| compound | space group | case | measured | theory | result |
|---|---|---|---|---|---|
| CsLiWO4 | P213 | no spin | - | r²SCAN | calculated E_g (direct) 5.23 eV |
| sodium dysprosium titanium oxide (NaDyTi₂O₆) | Pmn2₁ | - | - | r²SCAN | hydrostatic piezoelectric coefficient d_h 13.3 pC/N; algebraically smallest principal piezoelectric strain constant under a polar-axis field -3.8 pC/N; max. piezoelectric shear coefficient d_shear 120.9 pC/N; maximum thickness-shear mode (TSM) coupling k² 48.5 % |
| FeB-type YNi | - | - | - | r²SCAN | width of the photon-energy interval showing hyperbolic behaviour 0.00 eV; CIELAB chroma 1; L* value 81; redness (a*) 0.00; CIE b* 1; minimum plasma energy over polarizations 2.72 eV |
| alpha-NaFeO2-type SrHfN2 | R-3m | - | - | r2SCAN+rVV10 | crystal density 8.63 g/cm3; decomposition energy ΔE_d (compound minus competing phases) -122 meV atom⁻¹; cohesive energy 6.23 eV per atom |
| CsBi₂ClF₆ | P3̄m1 | - | - | r2SCAN+rVV10 | average volume per atom 17.7 Å^3/atom |
| Mg₂P₂Se₆ | P3̄1m | - | - | r2SCAN+rVV10 | E_form -0.73 eV per atom |
| tantalum monohydride (TaH) | P4/nmm | - | - | r²SCAN | average volume per atom 10.2 Å^3/atom |
| BaIr2P2 | I4/mmm | - | volume 19.58 Å³/atom (diffraction) | r²SCAN | average volume per atom 20.0 Å^3/atom |